Simulation summary

crystal  space group  system  method  remark  result  experimental value
HfMoTe4  #3  -  hybrid DFT (HSE06)  -  theoretical band-gap energy 0.00 eV  -
Al2O3  R3m  +3% biaxial strain in the (0001) plane, other dimensions held  BLYP+D3(BJ)  -  E(ε) − E(0) 27.47 meV/atom; avg. in-plane stress (+ = tension) 14.70 GPa  -
Fe9Zn2Cd  Cmmm  -  hybrid DFT (HSE06)  doubtful: it includes the strain energy of another functional's geometry  formation enthalpy 0.33 eV per atom  -
Pd3Pt5Ag  Imm2  -  DFT (r2SCAN)  -  average nearest-neighbor distance around Pd (CN = 12) 2.787 Å  -
Ga2SnTe  #122  -  GAM  -  lowest Γ-point phonon frequency excluding acoustic modes (imaginary reported as negative) 50.51 cm⁻¹  -
CsZnBiF6  #149  -  DFT (r2SCAN)  -  mass density 4.593 g cm⁻³; average nearest-neighbor distance ⟨dNN⟩ 2.180 Å; a 5.852 Å; average distance from the Zn site to its 6 nearest neighbors 2.045 Å  -
V2CO  #123  -  PBEsol+DMFT  not the ground state  largest long-lived d-shell local moment in the paramagnetic state 1.779 μB; maximum instantaneous local moment of a d shell 2.298 μB  -
CsBrF6  #166  +2.25% equibiaxial strain in (11-20)  SG4  -  lowest Γ-point phonon frequency excluding acoustic modes (imaginary reported as negative) -27.43 cm⁻¹  -
GePbS4  #82  -  hybrid DFT (HSE06)  -  formation enthalpy -0.17 eV per atom  -
TiPt2  #139  using the HfPt2 cell parameters  r²SCAN+D3(BJ)+SOC  -  density of states within about 0.2 eV of the Fermi energy 0.725 states/eV per atom; avg. Fermi velocity vF 2.535 10⁵ m/s  -
NaLi2AlF6  R-3  -  DFT (r2SCAN)  -  volume per atom 10.4 Å^3/atom  -
Ba2MgS2I2  #139  -  DFT-PBEsol  -  C13 17.82 GPa; C33 54.00 GPa; C44 13.18 GPa; Voigt-Reuss-Hill Poisson ratio ν_VRH 0.269; polycrystalline longitudinal sound velocity 3.599 km/s; speed of sound (shear waves, polycrystal) 2.025 km/s  -
MnSe2  #194  -  r²SCAN+rVV10  not the ground state; doubtful  density of states within about 0.2 eV of the Fermi energy 0.319 states/eV per atom  -
VNi  #123  -  PET-OMat-S (machine-learned potential)  -  volume per atom 11.9 Å^3/atom  -
Ni2SiO4 spinel  -  +3% equibiaxial strain in (111)  hybrid DFT (HSE06)  -  volume per atom 9.6 Å^3/atom  unstrained Ni2SiO4 (Fd-3m): volume = 9.30 Å³/atom (293 K, diffraction)
Mo4AlC2As  #187  -  DFT (LDA)  doubtful: it includes the strain energy of another functional's geometry  formation enthalpy -0.16 eV per atom  -
Ga7NAs6  #146  -  HISS  -  theoretical band-gap energy 1.52 eV  -
InGa3Al3P7  #160  -  DFT (r2SCAN)  -  formation enthalpy -0.58 eV per atom  -
B19 TiAu  -  +1.5% equibiaxial strain in (001)  DFT (r2SCAN)  without LO-TO splitting  top zone-centre optical mode 211 cm⁻¹  -
Na3AuC4N4  #161  -  GW (G0W0 from r²SCAN)  -  theoretical band-gap energy 6.86 eV  -
MgBeGe2As4  I-4  -  MACE-MPA-0 (machine-learned potential)  -  formation enthalpy -0.19 eV per atom  -
Ti2CdC MAX phase  -  -  DFT-PBEsol  -  density of states within about 0.2 eV of the Fermi energy 0.635 states/eV per atom  -
In3Ga3AlSb7  R3m  -  DFT-PBEsol  -  volume per atom 31.2 Å^3/atom  -
RbBr2  C2/m  -  DFT (r2SCAN)  -  lowest Γ-point phonon frequency excluding acoustic modes (imaginary reported as negative) 19.76 cm⁻¹  -
K2YO6I  #225  +3% equibiaxial strain in (001)  MACE-MPA-0 (machine-learned potential)  -  volume per atom 15.3 Å^3/atom  -
YSc3C2  R-3m  -  HSE12s  -  B0 85 GPa  -
B2 MnPd  -  -  r²SCAN+rVV10  not the ground state; doubtful  avg. Fermi velocity vF 5.438 10⁵ m/s  -
stannite Cu2ZnSnSe4  -  +2% equibiaxial strain in (110)  hybrid DFT (HSE06)  -  theoretical Eg^dir 0.476 eV  unstrained Cu2ZnSnSe4 (I-4): band gap = 1.04 eV
Sb2Te3  #109  -  DFT (LDA)  -  volume per atom 33.1 Å^3/atom  Sb2Te3 (R-3m): volume = 31.97 Å³/atom (302 K, diffraction)
ordered Ba0.5Sr0.5F  #166  -  DFT-PBEsol  -  volume per atom 27.5 Å^3/atom  -
LaCuAl  Imm2  -  DFT (r2SCAN)  -  intrinsic resistivity at 300 K 75.2 μΩ·cm  -
MoTaNbC3  #164  -  DFT-PBEsol  -  density of states within about 0.4 eV of the Fermi energy 0.416 states/eV per atom; G_VRH 210.3 GPa; polycrystalline Young's modulus (Hill) 523.1 GPa; C11 602.2 GPa; C12 186.0 GPa; C13 231.9 GPa  -